DFT results

PET-MAD-S 1.6+D3(BJ) (machine-learned potential) gives AsSeCl (P3m1) an elastic constant C44 of 14.01 GPa and a Poisson's ratio (Hill average) of 0.233.

MACE-MPA-0 (machine-learned potential) gives the silver rhodium telluride AgRhTe2 (R-3m, No. 166) an elastic constant C44 of 7.26 GPa and a Poisson's ratio (Hill average) of 0.383.

SevenNet-l3i5 (machine-learned potential) predicts that the indium gallium aluminum nitride InGa2Al2N5 (R3m, No. 160) has an elastic constant C44 of 65.89 GPa, a Poisson's ratio (Hill average) of 0.284, a Vickers hardness (empirical estimate) of 12.31 GPa, a longitudinal speed of sound in a polycrystal of 7.222 km/s, a transverse speed of sound in a polycrystal of 3.964 km/s and an elastic Debye temperature of 572.9 K.

PET-OMat-S (machine-learned potential) predicts that Li6OTe2 (P-3m1, No. 164) has an elastic constant C44 of 17.66 GPa, a Poisson's ratio (Hill average) of 0.296, a longitudinal speed of sound in a polycrystal of 3.860 km/s, a transverse speed of sound in a polycrystal of 2.079 km/s and an elastic Debye temperature of 271.2 K.

BEEF-vdW gives NaAuF6 (R-3) an elastic constant C44 of 8.09 GPa.

GGA-PBEsol predicts that intermetallic ScPtCuIn (F-43m, No. 216) has an elastic constant C44 of 71.98 GPa, a Drude plasma energy (mean over directions) of 5.153 eV, a resistivity times mean free path, ρλ (mean over directions) of 11.13 10⁻¹⁶ Ω m² and a Poisson's ratio (Hill average) of 0.369.

GGA-PBEsol predicts that Ga5AlAs4Sb2 (P3m1, No. 156) has an elastic constant C44 of 29.09 GPa, a Poisson's ratio (Hill average) of 0.262, a Vickers hardness (empirical estimate) of 5.235 GPa, a longitudinal speed of sound in a polycrystal of 4.561 km/s, a transverse speed of sound in a polycrystal of 2.591 km/s and an elastic Debye temperature of 294.8 K.

SevenNet-0 (machine-learned potential) predicts that the thallium tin telluride Tl2SnTe (I-42d, No. 122) has an elastic constant C44 of 4.90 GPa, a Poisson's ratio (Hill average) of 0.440, a longitudinal speed of sound in a polycrystal of 2.406 km/s, a transverse speed of sound in a polycrystal of 0.787 km/s and an elastic Debye temperature of 78.02 K.

GGA-PBEsol predicts that In4P2AsSb (P-42m, No. 111) has an elastic constant C44 of 33.60 GPa, a Poisson's ratio (Hill average) of 0.300, a Vickers hardness (empirical estimate) of 3.888 GPa, a longitudinal speed of sound in a polycrystal of 4.140 km/s, a transverse speed of sound in a polycrystal of 2.211 km/s and an elastic Debye temperature of 241.3 K.

GGA-PBEsol gives the tin platinum germanide SnPtGe (F-43m, No. 216) an elastic constant C44 of 13.76 GPa, a Drude plasma energy (mean over directions) of 5.909 eV, a resistivity times mean free path, ρλ (mean over directions) of 12.60 10⁻¹⁶ Ω m², a Poisson's ratio (Hill average) of 0.429, a longitudinal speed of sound in a polycrystal of 3.648 km/s and a transverse speed of sound in a polycrystal of 1.285 km/s.

PET-OMAD-S (machine-learned potential) predicts that the hafnium indium aluminum carbide Hf2InAlC (P4/mmm, No. 123) has an elastic constant C44 of 78.18 GPa, a Poisson's ratio (Hill average) of 0.287, a longitudinal speed of sound in a polycrystal of 4.755 km/s, a transverse speed of sound in a polycrystal of 2.600 km/s and an elastic Debye temperature of 338.8 K.

SevenNet-0 (machine-learned potential) gives AuZnAl4 (I41/amd) an elastic constant C44 of 24.86 GPa, a Poisson's ratio (Hill average) of 0.401, a longitudinal speed of sound in a polycrystal of 4.551 km/s, a transverse speed of sound in a polycrystal of 1.852 km/s and an elastic Debye temperature of 236.4 K.

PET-MAD-S 1.6 (machine-learned potential) predicts that B3Al2P4As (R3m) has an elastic constant C44 of 62.45 GPa, a Poisson's ratio (Hill average) of 0.225, a Vickers hardness (empirical estimate) of 11.02 GPa, a longitudinal speed of sound in a polycrystal of 8.136 km/s, a transverse speed of sound in a polycrystal of 4.849 km/s and an elastic Debye temperature of 644.3 K.

PET-OMat-S (machine-learned potential) predicts that the yttrium thallium tin iodide YTlSnI6 (P312, No. 149) has an elastic constant C44 of 4.40 GPa, a Poisson's ratio (Hill average) of 0.322, a longitudinal speed of sound in a polycrystal of 1.909 km/s, a transverse speed of sound in a polycrystal of 0.979 km/s and an elastic Debye temperature of 89.91 K.

vdW-DF3-opt2 gives intermetallic ZrRuNiAl (F-43m, No. 216) an elastic constant C44 of 75.46 GPa, a Poisson's ratio (Hill average) of 0.387, a longitudinal speed of sound in a polycrystal of 5.497 km/s, a transverse speed of sound in a polycrystal of 2.360 km/s and an elastic Debye temperature of 323.3 K.

MACE-MPA-0 (machine-learned potential) predicts that intermetallic MgIr2Al3 (P4/mmm, No. 123) has an elastic constant C44 of 41.81 GPa, a Poisson's ratio (Hill average) of 0.300, a longitudinal speed of sound in a polycrystal of 4.734 km/s, a transverse speed of sound in a polycrystal of 2.531 km/s and an elastic Debye temperature of 338.4 K.

GGA-PBEsol gives CaTaNO2 (P4mm) an elastic constant C44 of 60.32 GPa, a Poisson's ratio (Hill average) of 0.296, a longitudinal speed of sound in a polycrystal of 5.472 km/s, a transverse speed of sound in a polycrystal of 2.946 km/s and an elastic Debye temperature of 416.6 K.

r2SCAN meta-GGA gives the strontium silver arsenide SrAgAs (P63/mmc, No. 194) an elastic constant C44 of 29.55 GPa, a Poisson's ratio (Hill average) of 0.238, a longitudinal speed of sound in a polycrystal of 4.126 km/s, a transverse speed of sound in a polycrystal of 2.418 km/s and an elastic Debye temperature of 273.2 K. Measurements on it find a Debye temperature of 220 K (single crystal, calorimetric, low-temperature Cp/T fit with T^3 and T^5 terms).

PET-OMAD-S (machine-learned potential) predicts that intermetallic CaAg2In (P4/mmm, No. 123) has an elastic constant C44 of 24.84 GPa, a Poisson's ratio (Hill average) of 0.333, a longitudinal speed of sound in a polycrystal of 3.407 km/s, a transverse speed of sound in a polycrystal of 1.704 km/s and an elastic Debye temperature of 205.0 K.

EAM (force field) predicts that intermetallic TaWCo6 (P4/mmm, No. 123) has an elastic constant C44 of 123.2 GPa, a Poisson's ratio (Hill average) of 0.384, a longitudinal speed of sound in a polycrystal of 4.843 km/s, a transverse speed of sound in a polycrystal of 2.103 km/s and an elastic Debye temperature of 306.4 K.

PET-OMat-S (machine-learned potential) gives SnGeN2 (P63/mmc, No. 194) an elastic constant C44 of 110.8 GPa, a Poisson's ratio (Hill average) of 0.175, a longitudinal speed of sound in a polycrystal of 6.431 km/s, a transverse speed of sound in a polycrystal of 4.035 km/s and an elastic Debye temperature of 547.3 K.

r2SCAN meta-GGA predicts that Ag2Ni5 (I4/mmm) (remark: doubtful) has an elastic constant C44 of 74.81 GPa, a Poisson's ratio (Hill average) of 0.342, a longitudinal speed of sound in a polycrystal of 4.989 km/s, a transverse speed of sound in a polycrystal of 2.442 km/s and an elastic Debye temperature of 352.3 K.

SevenNet-0 (machine-learned potential) gives MgAuZn2 (P4/mmm) an elastic constant C44 of 8.14 GPa, a Poisson's ratio (Hill average) of 0.425, a longitudinal speed of sound in a polycrystal of 3.131 km/s, a transverse speed of sound in a polycrystal of 1.133 km/s and an elastic Debye temperature of 150.7 K.

PET-OMat-S (machine-learned potential) predicts that CaPdRuGe2 (I-4m2) has an elastic constant C44 of 46.21 GPa, a Poisson's ratio (Hill average) of 0.285, a longitudinal speed of sound in a polycrystal of 4.834 km/s, a transverse speed of sound in a polycrystal of 2.651 km/s and an elastic Debye temperature of 331.9 K.